DFT results

formula, space group, theory, result, experiment
CsYHgSe3, "Cmcm, orthorhombic", B3LYP, volume 34.4 Å³/atom, "volume = 30.65 Å³/atom (153 K, diffraction)"
olivine-type Mg2GeSe4, -, vdW-DF2, formation energy -0.87 eV/atom, -
ErPdSb, "F-43m, cubic", OFR2, isotropic shear modulus 50.5 GPa; isotropic Young's modulus 131 GPa; isotropic Poisson's ratio 0.294; elastic constant C11 166 GPa; elastic constant C12 75.5 GPa; elastic constant C13 75.5 GPa, "Young's modulus = 123 GPa (half-Heusler, polycrystal, PEM)"
beta-Mg2Si, -, r2SCAN0, calculated least direct gap 3.50 eV, "smallest direct gap = 2.27 eV (antifluorite, E0 transition at k = 0, tentative assignment, electroreflectance)"
grossite CaAl4O7, -, BLYP, volume 13.0 Å³/atom, volume = 12.32 Å³/atom (diffraction)
NaInSe2, R-3m, vdW-DF2, lattice constant a 4.163 Å; lattice constant c 21.322 Å, "a = 3.972, c = 20.89 Å (diffraction)"
MgB4, "Pnma, orthorhombic", "PET-OMat (a learned potential that was trained on PBE), at its own relaxed structure and not DFT's", volume 9.0 Å³/atom, volume = 9.04 Å³/atom (diffraction)
CuHg(SeO3)2, "P21/c, monoclinic", LAK, spin moment of Cu 0.71 μB, -